{"formula": "AuHgP", "sg": "F-43m", "xc": "r2SCAN+rVV10", "formation energy from the elements [eV/atom]": 0.4}
{"formula": "LaCuS2", "sg": "P2_1/c", "xc": "DD-r2SCANH with spin-orbit coupling", "calculated band-gap energy [eV]": 2.3}
{"formula": "K2MoO3S", "sg": "C2/m", "xc": "r2SCAN+rVV10", "formation energy from the elements [eV/atom]": -2.0}
{"formula": "AgAuAl2Te4", "sg": "I-4", "xc": "DFT-r2SCAN", "ε_∞ (r2SCAN)": 8.87}
{"formula": "Cd(HCO2)(OH)", "sg": "Pmn21", "xc": "DFT-r2SCAN", "formation energy from the elements [eV/atom]": -1.1}
{"formula": "K2SnAs2S6", "sg": "P-3", "xc": "DFT-HSE06", "calculated band-gap energy [eV]": 1.9, "experiment": "band gap 1.89 eV (powder, diffuse reflectance)"}
{"formula": "KRh2As2", "sg": "I4/mmm", "xc": "DFT-r2SCAN", "formation energy from the elements [eV/atom]": -0.7}
{"formula": "CaCu2S2", "sg": "P-3m1", "xc": "DFT-r2SCAN", "magnetization M [μB/atom]": 0.0}
{"formula": "Li2MgCl4", "sg": "Pc", "xc": "DFT-r2SCAN", "magnetization M [μB/atom]": 0.0}
{"formula": "Ag2HgZn", "sg": "P4/mmm", "xc": "linear response in PBEsol", "EPC constant λ": 0.40}
{"formula": "lithium aluminum disulfide", "sg": "Pna2_1", "xc": "r2SCAN+rVV10", "ε_s": 6}
{"formula": "YThSb2Te2", "sg": "P4mm", "xc": "r2SCAN+rVV10", "formation energy from the elements [eV/atom]": -1.3}
{"formula": "P2S", "sg": "Ama2", "case": "temperature: 300", "xc": "Boltzmann equation in PET-MAD, on a structure that the potential relaxed and DFT didn't", "fractional contribution of the wave-like channel to κ_ph at T = 300 K from the BTE using a machine-learning potential (MLP) [%]": 2, "four-phonon scattering rate normalized to the total rate for heat-carrying phonons at 300 K (BTE with MLP force constants) [%]": 9, "Λ_50 at 300 K (phonon BTE, MLIP) [nm]": 58.0}
{"formula": "IrCuBe2", "sg": "Fm-3m", "xc": "DFT-r2SCAN", "atomic volume [A^3/atom]": 10}
{"formula": "Li5MgSn2", "sg": "I-42d", "xc": "DFT-r2SCAN", "minimum plasma energy over polarizations [eV]": 4.34, "α_sol (flat surface) [%]": 49, "localized surface plasmon resonance quality factor −ε_1/ε_2 at 633 nm": 0.00, "reflectivity at 633 nm [%]": 26, "polarization contrast in reflectance at 633 nm [points]": 1, "plasma frequency anisotropy ω_p,mid/ω_p,max along the principal axes": 0.97}
{"formula": "PdBr2F", "sg": "Immm", "xc": "r2SCAN+rVV10", "lowest optical phonon frequency ω_opt(Γ) [cm^-1]": 62, "maximum zone-center phonon frequency without the nonanalytic correction [cm^-1]": 516}
{"formula": "YPd3H", "sg": "P6_3/mmc", "xc": "DFT-PBEsol", "ρ_calc [g/cm^3]": 9.61, "DOS at E_F [per eV per atom]": 0.23}
{"formula": "ScNb3H8", "sg": "Pm-3m", "xc": "DFT-r2SCAN", "magnetization M [μB/atom]": 0.0}
{"formula": "Pt5AlP", "sg": "P4/mmm", "xc": "PBEsol with the coupling to phonons", "Sommerfeld coefficient [mJ/(mol K²)]": 2.55}
{"formula": "Th2Re2Si2C", "sg": "C2/m", "xc": "DFT-r2SCAN", "magnetization M [μB/atom]": 0.0}
{"formula": "UB6", "sg": "Pm-3m", "case": "compare: mixture", "xc": "LDA against the same mixture", "E(compound) − E(competing-phase mixture) in DFT-LDA [meV/atom]": 150}
{"formula": "Th2CN", "sg": "R-3m", "xc": "PBEsol, at 300 K with vibrations", "vibrationally corrected PBEsol equilibrium volume at 300 K [A^3/atom]": 18.01}
{"formula": "Mo2Al3B10", "sg": "P6/mmm", "xc": "DFT-r2SCAN", "α²F-weighted log-average phonon energy from r2SCAN [meV]": 27.4, "clean-limit London penetration depth (r2SCAN) [nm]": 55, "clean-limit coherence length (r2SCAN) [nm]": 38, "spread of SC gap Δ(k) over the FS, r2SCAN [%]": 58, "twice the first moment of the Eliashberg function α²F(ω) in r2SCAN [meV²]": 1459}
{"formula": "ZnSe9", "sg": "C2", "xc": "DFT-HSE06", "calculated band-gap energy [eV]": 1.8}